At the PET-OMAD-S (machine-learned potential) level, BaIrZn3 intermetallic [I4mm, No. 107] (remark: doubtful: it relaxed to a cell whose proportions differ from the given one's by over 8%) shows a volume of 20.4 Å3/atom. At the r2SCAN meta-GGA level, LaLi4Ag2 intermetallic [I4/mmm, No. 139] shows a volume of 19.4 Å3/atom. At the PET-OMat-S+D3(BJ) (machine-learned potential) level, BeHg2Te3 (beryllium mercury telluride) [Cmc21, No. 36] shows a formation enthalpy of -0.16 eV atom⁻¹. According to LDA (VWN), PdPtGe (palladium platinum germanide) [P4/nmm, No. 129] (in the PdNiGe lattice) has a density of states within about 0.2 eV of the Fermi energy of 0.136 states/eV per atom. According to HSE06 hybrid DFT, As3BiCd2Si2 [C2, No. 5] has a volume of 26.1 Å3/atom. At the PET-OMAD-S (machine-learned potential) level, RbRhSe2 (rubidium rhodium selenide) [R3m, No. 160] shows a volume of 23.4 Å3/atom. Experimentally, S2Si (Ibam) has a volume of 24.96 Å³/atom (diffraction). According to MACE-MPA-0+D3(BJ) (machine-learned potential), orthorhombic S2Si has a volume of 24.2 Å3/atom. At the PET-MAD-S 1.6 (machine-learned potential) level, Ga3Al3B2P8 [R3m] shows a bulk modulus K of 94 GPa.